Computed values

| Crystal | Symmetry | Case | Theory | Remark | Result | observed |
|---|---|---|---|---|---|---|
| MnB2 | P6/mmm | neutral B vacancy, 24-atom cell, B-rich | r2SCAN+rVV10 | doubtful: it includes the strain energy of another functional's geometry | defect formation energy 0.81 eV | - |
| trigonal In₂GaSb₃ (indium gallium antimonide) | P3m1, No. 156 | - | GGA-PBE | doubtful | mean density of states in a window of roughly ±0.2 eV centred on E_F 0.022 states/eV per atom | - |
| hexagonal ordered In₀.₅Ga₀.₅Se | P6̄m2, No. 187 | - | PBE+D3 | - | calculated width of the largest electronic gap close to E_F 0.266 eV; calculated electronic gap between occupied and empty levels 0.266 eV | - |
| rhombohedral B₂NP | R3m, No. 160 | (112̄0) surface, thickness t = 5.8 Å | HSE03 | doubtful: the cells may differ in a second way, such as a distortion that only some of them made, so their differences needn't come from the stated change | electron affinity χ 3.95 eV | - |
| LaFeSi | P4/nmm | (100) surface, 16.2 Å film | r²SCAN | doubtful | electron work function 3.10 eV | LaFeSi (P4/nmm): work function = 3.2 eV (powder) |
| K5Ca2Bi3 | I4/mmm | (100) surface, 8.5 Å film | GGA-PBE | - | average nearest-neighbour interatomic distance 3.446 Å; distance between the top and bottom atomic planes of the slab 6.814 Å; shortest interatomic distance 3.158 Å | - |
| wurtzite BN | - | (101̄0) surface, thickness t = 11.1 Å | GGA-PBE | - | ionization potential 6.42 eV | - |
| trigonal ZnSnN₂ (zinc tin nitride) | P3m1, No. 156 | (112̄0) surface, thickness t = 5.1 Å | RPBE | doubtful: it includes the strain energy of another functional's geometry | surface energy σ 1.16 J/m2 | - |
| orthorhombic CoTe₂ (cobalt telluride) | Pnnm, No. 58 | Ni-for-Co substitution, sublattice concentration 1/8 | MACE-MPA-0 (machine-learned potential) | - | energy of substitution 0.02 eV | - |
| ilmenite NiO₃Ti | - | - | CHGNet 0.3.0 (machine-learned potential) | - | G_H 55.56 GPa; Hill-averaged Young's modulus 148.1 GPa; single-crystal elastic constant C11 245.6 GPa; single-crystal elastic constant C12 132.3 GPa; single-crystal elastic constant C13 101.5 GPa; single-crystal elastic constant C33 185.9 GPa | - |
| Zn2Mn3O8 | P63mc | - | GGA-PBEsol | - | E_form -1.68 eV atom⁻¹ | - |
| tetragonal Co-Ni-Al compound CoNiAl₂ | P4/mmm, No. 123 | (110) surface, thickness t = 6.1 Å | LDA | - | mean density of states in a window of roughly ±0.2 eV centred on E_F 0.626 states/eV per atom; highest spin magnetic moment among all atomic sites 0.002 μB | - |